Computed values

Hf2Ru3Sn in P-3m1; LAK; theoretical lowest direct bandgap: 0.740 eV
La2YNi2 in Cmmm; r²SCAN; theoretical bandgap energy: 0.00 eV
Hf-Mn-Pd-Rh compound HfMnPdRh in F$\bar{4}$3m; HSE06; theoretical bandgap energy: 0.00 eV
AlAsGa$_3$PSb$_2$ in Pm; PET-OMAD-S (machine-learned potential) (remark: without LO-TO splitting); highest Γ-point phonon frequency: 397 cm⁻¹
gamma-CuBr in F-43m; HSE06; theoretical bandgap energy: 2.13 eV; vs measured: band gap = 3.07 eV (1.6 K)
Mg$_2$TiO$_4$ (magnesium titanium oxide) in P$\bar{3}$m1; CAM-B3LYP; lowest zone-centre optic mode frequency (negative when imaginary): 84.21 cm⁻¹
Zr-In-Zn compound Zr$_2$InZn in P4/mmm; HSE06 (remark: without LO-TO splitting); highest Γ-point phonon frequency: 194 cm⁻¹
CsCo$_2$P$_2$ (cesium cobalt phosphide) in I4/mmm, uniaxial [001] strain of -0.8%; r²SCAN; cell volume per atom: 19.5 Å^3/atom